Simulation summary

Q: What does DFT (PBEsol) give for Fe3Co7 (Amm2) (-2% biaxial strain in the (001) plane) (remark: doubtful)?
A: The degree of spin polarisation around E$_{F}$ is -5.12 % and the elastic strain energy is 9.888 meV per atom.

Task: estimate the r2SCAN+rVV10 result for W6Mo (Fmmm) (+0.75% uniaxial strain along [010]).
Answer: cell volume per atom 16 Å³/atom

Q: What does DFT-LDA give for galena (PbS) (Fm$\bar{3}$m) (remark: without LO-TO splitting)?
A: The top zone-centre optical mode is 93 1/cm.
Experimentally, PbS (Fm-3m) has a highest zone-centre phonon of 65.04 cm⁻¹ (300 K, zone-centre TO phonon).

Task: estimate the r2SCAN meta-GGA result for AsB$_{2}$N (P$\bar{4}$m2) (-1% equibiaxial strain in (110)) (remark: doubtful: differences from other cells or methods may come from unequal k-meshes, smearings or other settings; without LO-TO splitting).
Answer: top zone-centre optical mode 874 1/cm

Q: What does r2SCAN+rVV10 give for CoGePt$_{3}$Si$_{3}$ (Pm) (-1% equibiaxial strain in (001))?
A: The average DOS within approximately ±0.2 eV of the Fermi level is 0.272 states/eV per atom.

Q: What does HSE06 hybrid DFT give for O$_{6}$PbSnSrTi (I$\bar{4}$) (+1.5% biaxial strain in (100), no Poisson relaxation)?
A: The calculated smallest direct gap is 4.269 eV.

Task: estimate the PET-OMAD-S (machine-learned potential) result for Al$_{4}$NP$_{2}$Sb (Pmm2).
Answer: B$_{0}$ 85 GPa

Q: What does r2SCAN+rVV10 give for GePb (F$\bar{4}$3m)?
A: The E$_{form}$ is 0.3 eV per atom.

Q: What does DFT (PBE) give for O$_{3}$Sc$_{2}$ (R$\bar{3}$c) (pressurized to 4 GPa) (remark: doubtful)?
A: The m$_{h}$* (harmonic average over directions) is 1.386 m₀.

Task: estimate the DFT (PBEsol) result for ordered Mg$_{0.25}$Zn$_{0.75}$Te (Amm2) (+1.5% biaxial strain in (001), no Poisson relaxation).
Answer: elastic strain energy 3.180 meV per atom and mean in-plane stress (negative in compression) 1.486 GPa

Q: What does DFT (PBE) give for ordered Ge$_{0.5}$Si$_{0.5}$O$_{2}$ (C2) (+2% equibiaxial strain in (010))?
A: The cell length a is 9.176 angstrom, the unit-cell parameter b is 5.078 angstrom, the cell length c is 8.660 angstrom, the density ρ is 2.711 g/cc, the average nearest-neighbor distance ⟨d$_{NN}$⟩ is 1.684 angstrom and the minimum first-shell distance around O is 1.623 angstrom.

Task: estimate the DFT (PBEsol) result for MnSe (P6$_{3}$/mmc) (remark: not the ground state; doubtful).
Answer: degree of spin polarisation around E$_{F}$ -3.76 %